Computed values

In₂GaBN₄ [P3m1] was studied in PBE0@PBE, where its theoretical direct band gap equals 1.730 eV. Within optB88-vdW, rocksalt HfN is found to have an E_form of -2.10 eV atom⁻¹. Measurements on it find a formation enthalpy of -369.4 kJ/mol (NaCl type). RbCdBr₃ [Pm3̄m] was studied in r2SCAN (remark: without LO-TO splitting), where its highest optical phonon frequency at Γ equals 161 cm^-1. InGaO₃ [P6₃/mmc] was studied in PBEsol, where its theoretical direct band gap equals 1.596 eV. In experiments on InGaO3 (β-Ga2O3 type, C2/m), the band gap is 3.3 eV (approximate). Within PBE, TiTaMo₆ [P4/mmm] (at 6 GPa) is found to have an average volume per atom of 15.6 Å3/atom. Within rSCAN, CdSiSb₂ [P4/mmm] is found to have a density of states within about 0.2 eV of the Fermi energy of 0.451 states/eV per atom. HfTaNbN3 [Imm2] (at 4 GPa) was studied in optB88-vdW, where its density of states within about 0.2 eV of the Fermi energy equals 0.330 states/eV per atom. Within r2SCAN+rVV10, NaH4BO4 [P21/c] is found to have a theoretical band gap of 5.61 eV. Within revPBE, AlSc₂In₂N₅ [R3m] is found to have a m_e* of 0.58 m_0. Within r2SCAN, Sr₂HfTiO₆ [Pmm2] is found to have an E_form of -3.59 eV atom⁻¹. ZrTi₃S₈ [C222] (biaxial ε_∥ = -1.5%, (001) plane) was studied in r2SCAN, where its longest Zr bond length in the first coordination shell equals 2.518 Å and its ε_zz (z normal to the (001) plane) equals 1.101 %. TiO2 [P3221] was studied in PBEsol, where its bulk modulus K equals 50 GPa. In experiments on TiO2 (rutile, P42/mnm), the bulk modulus is 216 GPa (isothermal). Within rev-vdW-DF2, PbBr₂ [Cmce] (biaxial ε_∥ = +1%, (001) plane) is found to have a lattice parameter along the a axis of 4.505 Å, a b-axis length of 7.617 Å, a c-axis lattice parameter of 12.85 Å, a mass density of 5.529 g cm⁻³, an average nearest-neighbour interatomic distance of 3.057 Å and a shortest Pb–neighbor distance in the first coordination shell of 3.057 Å. Measurements on unstrained PbBr2 (orthorhombic, Pnma) find a density of 6.69 g/cm³ (298 K). Within GLLB-SC, MgCdSSe [R3m] (+2.25% uniaxial strain along [11-20]) is found to have a harmonic average of the effective mass of holes over crystal directions of 0.505 m_0. CsPd2F5 [Imma] (+0.75% biaxial strain in the (001) plane) was studied in PET-MAD-S 1.6 (machine-learned potential), where its average volume per atom equals 17.5 Å3/atom. Experimentally, unstrained CsPd2F5 (Imma) has a volume of 17.03 Å³/atom (diffraction). RbAuSe [Cmcm] (biaxial ε_∥ = +1.5%, (001) plane) was studied in HSE06@PBE, where its theoretical direct band gap equals 2.878 eV. HfTi₃AlN₃ [P6̄m2] (uniaxial strain ∥ [112̄0]: +1%) was studied in PBE, where its density of states within about 0.4 eV of the Fermi energy equals 0.286 states/eV per atom. Within PBE+U, LiCrMn₃O₈ [P1̄] is found to have a net spin moment of 0.00 μ_B/atom. Within CHGNet 0.3.0 (machine-learned potential), Ca3Hf3Cd2C2 [P-4m2] (-3% biaxial strain in the (001) plane) is found to have an average volume per atom of 20.5 Å3/atom. Within r2SCAN+rVV10, La2V2O9 [C2/m] (remark: doubtful: it includes the strain energy of another functional's geometry) is found to have an E_form of -2.77 eV atom⁻¹. Within PBE+U, Mn₂AlO₅ [Cmcm] is found to have a maximum local spin moment of 3.660 μB. Within PBEsol, CdAgCu [Imma] (biaxial ε_∥ = +1%, (010) plane) is found to have a lattice parameter along the a axis of 5.008 Å, a b-axis length of 5.461 Å, a c-axis lattice parameter of 7.240 Å, a mass density of 9.523 g cm⁻³, an average nearest-neighbour interatomic distance of 2.681 Å and a shortest Cd–neighbor distance in the first coordination shell of 2.949 Å. Within PBE+D3(BJ), NiPS₃ [C2/m] (remark: not the ground state) is found to have a lattice parameter along the a axis of 5.763 Å, a b-axis length of 9.972 Å, a c-axis lattice parameter of 6.454 Å, a mass density of 3.489 g cm⁻³, an average nearest-neighbour interatomic distance of 2.120 Å and a conventional-cell β of 107.5 degrees. Experiment gives NiPS3 (C2/m) a = 5.816, b = 10.074, c = 6.621 Å (monoclinic layered, single crystal, 293 K, single-crystal XRD, on the paper's own axes). Within PET-OMat-S (machine-learned potential), CsKMoF₆ [F4̄3m] (uniaxially strained by +2.4% along [111], zero transverse strain) is found to have a strain energy of -0.774 meV/atom and a longitudinal stress in uniaxial tension (+) or compression (−) of -0.138 GPa.